Simulation summary

formula & space group & case & theory & remark & result & lab value \\
\hline
lithium chromium oxide LiCr$_7$O$_{12}$ & Im-3 & - & PBE+U & - & maximum spin magnetic moment on a single atom 3.040 μ_B & - \\
Au-Ag-In compound AuAg$_3$In$_2$ & P-6m2 & (0001)-plane biaxial strain: +1.2% & r2SCAN+D3(BJ) & - & calculated VBM–CBM gap 0.00 eV & - \\
Eu-Ga-Al compound EuGaAl$_3$ & I-4m2 & (001) biaxial strain, ε$_∥$ = +2%, ε$_⊥$ = 0 & DFT (PBEsol) & - & maximum spin magnetic moment on a single atom 6.551 μ_B; elastic strain energy 5.974 meV per atom; mean in-plane stress σ$_∥$ (positive = tensile) 2.345 GPa & - \\
strontium aluminum telluride SrAl$_2$Te$_4$ & I422 & - & rev-vdW-DF2 & - & B$_0$ 29 GPa & - \\
Ni$_2$CsAs$_6$O$_{18}$ & Cm & - & r2SCAN meta-GGA & - & net magnetization 0.18 μ_B/atom & - \\
HfSi$_2$GeO$_8$ & P-1 & - & LDA+U & - & electron effective mass m* 0.50 m0 & - \\
Sn$_2$Ge$_3$Si$_3$ & P3m1 & at p = 4 GPa & DFT (PBEsol) & - & calculated VBM–CBM gap 0.00 eV & - \\
W-Ru-Ir-Co compound WRuIrCo & Pmmm & cell parameters taken from NbRuIrCo & DFT-LDA & - & net magnetization 0.00 μ_B/atom & - \\
zirconium telluride ZrTe$_2$ & P-3m1 & at p = 3 GPa & DFT (PBE) & - & calculated VBM–CBM gap 0.00 eV & - \\
Fe$_3$MgGe$_2$O$_8$ & C2/m & - & r2SCAN meta-GGA & - & net magnetization 0.00 μ_B/atom & - \\
scandium indium oxide ScInO$_3$ & R3c & (0001)-plane biaxial strain: -1.5% & DFT (PBE) & - & calculated VBM–CBM gap 2.80 eV & - \\
rutile TiO$_2$ & P4$_2$/mnm & - & revTPSS & doubtful & electron effective mass m* 0.87 m0 & TiO2 (anatase, I41/amd): electron mass 1 m_e (single crystal) \\
cubic SrTiO3 & Pm-3m & +3% biaxial strain in the (001) plane & PET-OMAD-S (machine-learned potential) & - & elastic strain energy 22.29 meV per atom; mean in-plane stress σ$_∥$ (positive = tensile) 9.575 GPa & - \\
BiIn$_2$Al$_2$As$_2$Sb & Pmm2 & - & PBEsol+D3 & - & calculated VBM–CBM gap 0.00 eV & - \\
BaCaTi2O6 & P4/mmm & +1.6% uniaxial strain along [110], other dimensions held & r2SCAN meta-GGA & doubtful & direction-averaged hole mass m$_h$ (harmonic mean) 1.224 m0 & - \\
scandium yttrium nitride Sc$_2$YN$_3$ & P-3m1 & (0001)-plane biaxial strain: -0.5% & DFT (PBEsol) & - & cell length a 3.240 Å; c 7.994 Å; theoretical density 5.047 g/cm^3; average nearest-neighbour interatomic distance 2.281 Å; shortest Y–X distance (X in the first shell) 2.361 Å; longest Y bond length in the first coordination shell 2.361 Å & - \\
SnGe4Se5 & Cm & - & SCAN & - & cell volume per atom 24.0 Å³ per atom & - \\
lithium manganese oxide LiMn$_3$O$_4$ & C2/m & - & PBE+U & - & formation energy from the elements -2.05 eV/atom & - \\
Cd6S5Se & P-4m2 & - & PBE+D3(BJ) & - & Debye temperature (elastic) 201.0 K & - \\
galena (PbS) & Fm-3m & - & GW (G₀W₀@PBE) & - & calculated minimum direct band gap 0.874 eV & smallest direct gap 0.41 eV (rocksalt, 300 K) \\
GeSi$_5$C$_5$Sn & P3m1 & (0001)-plane biaxial strain: +2.4% & rev-vdW-DF2 & - & lattice strain perpendicular to the (0001) planes -0.316 % & - \\
SiGe & R-3m & - & DFT (PBEsol) & - & Debye temperature (elastic) 448.9 K & - \\
Nb-Mo compound NbMo & Cmmm & at p = 4 GPa & DFT (PBEsol) & - & DOS within ~0.2 eV of E$_F$ 0.616 states/eV per atom; mean carrier speed at the Fermi energy 7.767 10⁵ m/s & - \\
alpha-CoNaO$_2$ & - & - & r2SCAN meta-GGA & - & cell volume per atom 9.3 Å³ per atom & - \\
antifluorite Na$_2$S & Fm-3m & - & DFT-LDA & - & formation energy from the elements -1.15 eV/atom & formation enthalpy -365 kJ/mol (298 K, thermochemical tables) \\
alpha-CdSO4 & - & - & PW91 & doubtful: it includes the strain energy of another functional's geometry & formation energy from the elements -1.42 eV/atom & formation enthalpy -933.4 kJ/mol, or -1.612 eV/atom (single crystal, 298 K) \\
zirconium titanium palladium silicide ZrTi$_2$PdSi$_4$ & Pm & +3% uniaxial deformation along [010] & DFT (PBEsol) & - & cell volume per atom 15.5 Å³ per atom & - \\
titanium molybdenum sulfide TiMoS$_4$ & Cm & - & GFN1-xTB (tight binding) & doubtful: it relaxed to a cell whose proportions differ from the given one's by over 8% & cell volume per atom 17.4 Å³ per atom & - \\
indium gallium aluminum oxide InGa$_2$AlO$_6$ & R3 & +3% uniaxial deformation along [0001] & DFT (PBEsol) & - & cell length a 5.034 Å; c 13.98 Å; theoretical density 6.125 g/cm^3; average nearest-neighbour interatomic distance 1.937 Å; shortest Ga–X distance (X in the first shell) 1.948 Å; longest Ga bond length in the first coordination shell 2.134 Å & - \\
La-In compound LaIn$_3$ & Pm-3m & - & PET-OMAD-S (machine-learned potential) & - & B$_0$ 58 GPa & - \\
indium gallium phosphide In$_2$GaP$_3$ & P3m1 & (0001)-plane biaxial strain: +2% & HSE06@PBE & doubtful: a single step from semilocal orbitals may not be sound here & calculated minimum direct band gap 0.807 eV & - \\
Hf5ZrN6 & P2/m & +1% biaxial strain in the (001) plane & DFT (PBEsol) & - & DOS within ~0.4 eV of E$_F$ 0.285 states/eV per atom; elastic strain energy 3.424 meV per atom; mean in-plane stress σ$_∥$ (positive = tensile) 4.888 GPa & - \\